Within r2SCAN, a Ga atom occupying a Si lattice site (Ga_Si) in wurtz-stannite MgCu₂SiS₄ (substitution level 1/4) is found to have a substitution energy of 0.33 eV.
Within r2SCAN, CsIBr₂ (R3̄m) is found to have a volume of 40.8 Å³/atom.
A Pt atom occupying a Cr lattice site (Pt_Cr) in MgCr₂O₄ (I4₁/amd) (substitution level 1/8) was studied in revTPSS (remark: doubtful: it includes the strain energy of another functional's geometry), where its substitution energy equals 5.67 eV.
The (10-11) surface of CoCu6 (R-3m) (10.8 Å film) was studied in BEEF-vdW, where its density of states within about 0.2 eV of the Fermi level equals 0.478 states/eV per atom, its spin polarisation near the Fermi level equals -37.06 % and its largest spin moment on one atom equals 1.686 μB.
Within r2SCAN+D3(BJ), a P atom occupying an As lattice site (P_As) (site 1 of 3) in SbAs₃Te₆ (P2₁/m) (substitution level 1/12) is found to have a lattice constant a of 11.98 Å, a lattice constant b of 4.072 Å, a lattice constant c of 13.29 Å, a mean distance from the doped site to its 6 nearest neighbours of 2.788 Å and a change in volume per atom of -0.215 %.
A neutral N vacancy (V_N) (next to 6 Ta) in Ta₂MoN₃ (P6̄m2) (24 atoms/cell) was studied in PBEsol, where its density of states within about 0.4 eV of the Fermi level equals 0.372 states/eV per atom.
A Hg atom occupying an Au lattice site (Hg_Au) in Ca₂AuCuP₂ (P6̄m2) (substitution level 1/4) was studied in r2SCAN, where its density of states within about 0.4 eV of the Fermi level equals 0.297 states/eV per atom.
Within r2SCAN, Ti substituting for Zr in ZrHg (P4/mmm) (1 in 16) (remark: doubtful: the cells may be in different spin or electronic states, so their differences needn't come from the stated change) is found to have a substitution energy of 0.05 eV.
Within PBEsol, SrMg₂F₆ (P3̄1m) is found to have a volume of 13.6 Å³/atom.
CaRuZn (C2/m) was studied in HISS, where its density of states within about 0.4 eV of the Fermi level equals 0.407 states/eV per atom.
Within HSE06, a W atom occupying a Sn lattice site (W_Sn) in Sn₂TiO₄ (P4₂/mbc) (substitution level 1/8) (remark: doubtful: the moment doesn't fit the electron count, so bands are partly filled on this k-mesh) is found to have a calculated widest gap near the Fermi level of 0.582 eV, a calculated gap between filled and empty levels of 0.000 eV, a net spin moment of the cell of 1 μB and a largest spin moment on one atom of 0.364 μB. Measurements on Sn2TiO4 (P42/mbc) find an optical gap of 1.5 eV (roughly, the onset of the photovoltage, at an unstated temperature, by surface photovoltage spectroscopy, on a powder).
La₂ScAg (110) (P4mm) (15.1 Å thick) was studied in WC, where its work function equals 2.29 eV.
Within r2SCAN, YBiO₃ (R3c) is found to have a volume of 15.8 Å³/atom.
Within HSE03, Cu₂CdGeS₃Se (Cm) is found to have a calculated smallest direct gap of 1.270 eV and a hole mass (harmonic mean over directions) of 0.436 m_e.
Cr₂InCl₆ (P3̄1m) was studied in PBEsol, where its elastic constant C13 equals 15.65 GPa, its elastic constant C33 equals 23.61 GPa, its elastic constant C44 equals 8.68 GPa, its largest spin moment on one atom equals 3.150 μB, its Poisson's ratio (Hill average) equals 0.365 and its longitudinal speed of sound in a polycrystal equals 3.187 km/s.
Within r2SCAN, a neutral Ag vacancy (V_Ag) (6-fold site) in Ti₃Ag₃S₈ (R3̄m) (28 atoms/cell) is found to have a density of states within about 0.4 eV of the Fermi level of 0.244 states/eV per atom.
Within r2SCAN, a Cd atom occupying an Au lattice site (Cd_Au) in Au₂Cu (I4/mmm) (substitution level 1/18) (remark: doubtful: the cells may differ in a second way, such as a distortion that only some of them made, so their differences needn't come from the stated change) is found to have a density of states within about 0.4 eV of the Fermi level of 0.268 states/eV per atom.
Within vdW-DF3-opt2, Sc5AlN6 (Cmmm) (remark: doubtful: it includes the strain energy of another functional's geometry) is found to have a formation energy of -1.98 eV/atom.
Within r2SCAN, Hf₆Rh₈NiPt (I4/mmm) is found to have a calculated band gap of 0.00 eV.
Within PBEsol, Ba₂SbSnP (010) (P2₁/m) (6.9 Å thick) is found to have an ionization energy of 3.58 eV.
Within HSE06, TaNbPd (P4/nmm) is found to have a density of states within about 0.2 eV of the Fermi level of 0.615 states/eV per atom.
Within PBEsol, Ca₂Zn₇Cu₅Ge₄ (Fmm2) is found to have a formation energy of -0.21 eV/atom.
Within r2SCAN+D3(BJ), a neutral S vacancy (V_S) (site 3 of 5) in Hf₄TiS₁₀ (P3̄m1) (45 atoms/cell) is found to have a mean outward shift of the defect site's first shell of neighbours of 0.306 Å and a largest shift of a host atom of 0.324 Å.
A sheet of Ta₂NbMo₂S₁₀ (Cm) (1 layer thick) was studied in MACE-MPA-0 (machine-learned potential) (remark: doubtful: it includes the strain energy of another functional's geometry), where its formation energy equals -0.98 eV/atom.